Calculated properties

Q: What does SevenNet-0 (machine-learned potential) give for Hf3CN2 in C2/m (C2/m ordering, 44% unlike pairs)?
A: The V/N is 12.0 Å3/atom.

Task: estimate the GGA-PBEsol result for PbCdO2 in P4/mmm.
Answer: V/N 15.2 Å3/atom

Task: estimate the GGA-PBEsol result for Co5Ag2Cu in P3m1 (-2.25% biaxial strain in the (0001) plane).
Answer: V/N 11.8 Å3/atom

Q: What does PET-OMAD-S (machine-learned potential) give for zinc-blende VN in F-43m?
A: The V/N is 10.5 Å3/atom.
In the lab, VN (Fm-3m) shows a volume of 8.82 Å³/atom (293 K, diffraction).

Q: What does MACE-MPA-0 (machine-learned potential) give for KV2O5 in Pmmn?
A: The V/N is 15.9 Å3/atom.

Q: What does GGA-PBE give for Ta4WMoC6 in P3m1?
A: The V/N is 10.9 Å3/atom.

Task: estimate the PET-MAD-S 1.6 (machine-learned potential) result for B2 NiAl in Pm-3m (+1.6% biaxial strain in the (110) plane).
Answer: V/N 12.0 Å3/atom
Measurements on unstrained NiAl (Pm-3m) find a volume of 11.96 Å³/atom (diffraction).

Task: estimate the PET-OMat-S (machine-learned potential) result for ordered Hf0.5Ti0.5Mo0.5W0.5O4 in Pmmm (+1% equibiaxial strain in (100)) (remark: doubtful: it relaxed to a cell whose proportions differ from the given one's by over 8%).
Answer: V/N 12.1 Å3/atom

Q: What does GGA-PBEsol give for InBiGaAlSb4 in Aem2 (-2% equibiaxial strain in (100))?
A: The V/N is 33.1 Å3/atom.

Q: What does PW91 give for GaAl2N3 in P3m1 (P3m1 order with 17% unlike pairs)?
A: The V/N is 11.1 Å3/atom.

Q: What does GGA-PBE give for RbTiOSe in Pmm2?
A: The V/N is 25.9 Å3/atom.

Task: estimate the vdW-DF-cx result for platinum monogermanide (PtGe) in P63/mmc.
Answer: V/N 17.4 Å3/atom
In experiments on PtGe (Pnma), the volume is 16.08 Å³/atom (diffraction).

Task: estimate the LDA result for CuBiSbCl in R3m (at 1 GPa).
Answer: V/N 27.4 Å3/atom

Q: What does MACE-MPA-0 (machine-learned potential) give for TiNbO4 in Pmma (-1.5% [010] uniaxial strain)?
A: The V/N is 18.5 Å3/atom.

Q: What does PET-OMAD-S (machine-learned potential) give for In2GaP2As in Imm2?
A: The V/N is 24.5 Å3/atom.

Q: What does PET-OMAD-S (machine-learned potential) give for ordered Cd0.5Hg0.5Te in P3m1 (+1.2% [1-100] uniaxial strain)?
A: The V/N is 34.5 Å3/atom.

Q: What does EAM (force field) give for hcp elemental tantalum (remark: doubtful: it relaxed to a cell whose proportions differ from the given one's by over 8%)?
A: The V/N is 17.7 Å3/atom.
As measured, Ta (P-421m) has a volume of 18.34 Å³/atom (diffraction).

Q: What does GGA-PBEsol give for thallium lead triiodide (TlPbI3) in Pm-3m?
A: The V/N is 46.8 Å3/atom.
Experiment gives TlPbI3 (Cmcm) a volume of 40.81 Å³/atom (diffraction).

Q: What does rigid-ion Morse (force field) give for Sn2GeSiO8 in I-4?
A: The V/N is 10.5 Å3/atom.

Task: estimate the PET-OMat-S (machine-learned potential) result for IrCu2Al3 in Fmm2.
Answer: V/N 14.0 Å3/atom

Task: estimate the LDA result for B2NP in R3m (-0.8% equibiaxial strain in (11-20)).
Answer: V/N 8.4 Å3/atom

Q: What does MS2 give for Ga2CS in R3m (-2% [0001] uniaxial strain)?
A: The V/N is 16.2 Å3/atom.

Task: estimate the GGA-PBE result for rutile-type tantalum(IV) oxide.
Answer: V/N 11.8 Å3/atom
When TaO2 (I41/a) is measured, the volume is 11.31 Å³/atom (diffraction).

Q: What does GGA-PBE give for Sn2CdSe3 in P-3m1?
A: The V/N is 26.5 Å3/atom.